{"formula": "AlPdMn", "sg": "P4/mmm, #123", "xc": "r²SCAN", "cell volume per atom [Å³/atom]": 14.6}
{"formula": "InMnCuO3", "sg": "R3m, #160", "xc": "r²SCAN+U", "cell volume per atom [Å³/atom]": 13.6}
{"formula": "Co3Si5", "sg": "C2/m, #12", "xc": "r²SCAN", "cell volume per atom [Å³/atom]": 11.9}
{"formula": "Al5Sr3P", "sg": "Pmmn, #59", "xc": "r²SCAN", "cell volume per atom [Å³/atom]": 24.9}
{"formula": "SnMg2Ba", "sg": "P4/nmm, #129", "xc": "r²SCAN", "cell volume per atom [Å³/atom]": 30.6}
{"formula": "VOI", "sg": "Pmmn, #59", "xc": "r²SCAN+rVV10", "cell volume per atom [Å³/atom]": 20.5}
{"formula": "AgInO5As", "sg": "P21/c, #14", "xc": "r²SCAN+rVV10", "cell volume per atom [Å³/atom]": 13.0}
{"formula": "Mo4CP2", "sg": "Pbam, #55", "xc": "r²SCAN", "cell volume per atom [Å³/atom]": 13.6}
{"formula": "half-Heusler PtMnSb", "xc": "r²SCAN", "cell volume per atom [Å³/atom]": 20.0, "expt.": "volume 19.86 Å³/atom (diffraction)"}
{"formula": "Ca2As2O7", "sg": "Imma", "xc": "r²SCAN", "cell volume per atom [Å³/atom]": 10.9}
{"formula": "GeTeSe4", "sg": "P21/m, #11", "xc": "r²SCAN+rVV10", "cell volume per atom [Å³/atom]": 27.6}
{"formula": "MoCoNiS4", "sg": "I-4, #82", "xc": "r²SCAN+rVV10", "cell volume per atom [Å³/atom]": 15.7}
{"formula": "Al6ON3", "sg": "P3m1, #156", "xc": "r²SCAN", "cell volume per atom [Å³/atom]": 13.1}
{"formula": "PrCo3Cu2", "sg": "P6/mmm", "xc": "r²SCAN", "cell volume per atom [Å³/atom]": 14.8}
{"formula": "Sc2B3", "sg": "I4/mmm, #139", "xc": "r²SCAN", "cell volume per atom [Å³/atom]": 13.6}
{"formula": "VCo2O4", "sg": "Cm, #8", "xc": "r²SCAN+U", "cell volume per atom [Å³/atom]": 10.6}